[DFT-r2SCAN] TaB2 (space group I41/amd, no. 141): calculated energy band gap = 0.00 eV [experiment: TaB2 (phase not stated): band gap = 0 eV (metallic, no gap)]
[MVS] ScGe (space group Pnma, no. 62), (001) facet, 8.1 Å film: calculated energy band gap = 0.00 eV
[DFT-PBEsol] Ru2ErSi2 (space group I4/mmm, no. 139): calculated energy band gap = 0.00 eV
[DFT-HSE06] CuBaPS4 (space group I-4, no. 82), (100) facet, 16.9 Å film: calculated energy band gap = 3.30 eV
[N12-SX] SnPb4S5 (space group C2/m, no. 12), (010) facet, 4.1 Å film: calculated energy band gap = 2.34 eV [experiment: bulk Pb0.8Sn0.2S (alloy, Pnma): band gap = 1.22 eV (295 K, diffuse reflectance)]
[DFT-PBEsol] Cs3PtO4 (space group I4/mmm): calculated energy band gap = 0.00 eV
[HSE12] LuFrS2 (space group P63/mmc, no. 194), (11-20) facet, 6.0 Å film: calculated energy band gap = 2.92 eV
[SCAN+rVV10] Ba2IrO4 (space group I4/mmm), (100) surface, 8.0 Å film: calculated energy band gap = 0.00 eV [experiment: Ba2IrO4 (I4/mmm): band gap = 0.11 eV (film, 295 K, optical absorption edge)]
[HSEsol+SOC] 211 MAX phase AlTa2C: calculated energy band gap = 0.00 eV [experiment: band gap = 0 eV (211 MAX phase, a metal, no gap)]
[HISS] W3Mo3TaNb2 (space group Cm, no. 8): calculated energy band gap = 0.00 eV
[DFT (LDA)] RhLaAsF (space group P4/nmm, no. 129): calculated energy band gap = 0.00 eV
[DFT-PBEsol] AuAgTa4 (space group P1, no. 1) (remark: doubtful: it relaxed to a cell whose proportions differ from the given one's by over 8%): calculated energy band gap = 0.00 eV
[DFT-HSE06] InMoO4 (space group I41md, no. 109) (remark: doubtful): calculated energy band gap = 0.75 eV
[DFT-HSE06] SrAl2Te4 (space group I422), (100) surface, 4.1 Å film: calculated energy band gap = 2.97 eV
[MS0] GaInSb2 (space group Pmc21, no. 26), (110) facet, 11.6 Å film: calculated energy band gap = 0.61 eV [experiment: bulk Ga0.5In0.5Sb (alloy, F-43m): band gap = 0.34 eV]
[PBEsol+DMFT] Ni4Pd5 (space group Immm, no. 71), (001) facet, 10.8 Å film: calculated energy band gap = 0.00 eV
[r²SCAN+SOC] CuLaS2 (space group Pnma, no. 62), (100) facet, 14.3 Å film: calculated energy band gap = 2.03 eV
[HLE16] tetragonal TcCsO4, (001) facet, 7.0 Å film: calculated energy band gap = 3.51 eV
[DFT-HSE06] AlInSr3Si2 (space group Imm2, no. 44): calculated energy band gap = 0.00 eV
[DFT-HSE06] ZrTl2Br6 (space group C2/m, no. 12), (110) facet, 11.9 Å film (remark: doubtful: the cells may differ in a second way, such as a distortion that only some of them made, so their differences needn't come from the stated change): calculated energy band gap = 3.78 eV
[HSE06@PBE] In2Zn2MgO6 (space group Cm, no. 8): calculated energy band gap = 2.20 eV
[vdW-DF2] Cr7V (space group I4/mmm, no. 139), (100) facet, 10.0 Å film: calculated energy band gap = 0.00 eV
[mTASK] Na2ZnSiSe4 (space group Fmm2, no. 42): calculated energy band gap = 3.15 eV
[GAM] MoAs2 (space group C2/m, no. 12), (010) facet, 8.2 Å film: calculated energy band gap = 0.00 eV [experiment: bulk MoAs2 (C2/m): band gap = 0 eV (a metal, no gap)]
[DFT-HSE06] MgGa (space group P-1): calculated energy band gap = 0.00 eV
[v2-sregTM] IrCo3Ti2 (space group Pmn21, no. 31): calculated energy band gap = 0.00 eV
[rSCAN] MgCu2SiS3Se (space group Cm): calculated energy band gap = 1.86 eV
[SOGGA] W3Te4 (space group R-3, no. 148), (10-11) facet, 14.1 Å film: calculated energy band gap = 0.00 eV
[DFT-HSE06] SnLiCsCl6 (space group P312, no. 149), (11-20) facet, 6.5 Å film: calculated energy band gap = 4.48 eV
[PBEsol+DMFT] NiCuMn2Ca2As4 (space group I212121, no. 24): calculated energy band gap = 0.00 eV
[HISS] CrSi (space group P4/nmm, no. 129): calculated energy band gap = 0.00 eV [experiment: CrSi (P213): band gap = 0 eV (metallic, no gap)]
[r²SCAN+SOC] Hf3Ti2C2N3 (space group Imm2), (010) surface, 4.5 Å film: calculated energy band gap = 0.00 eV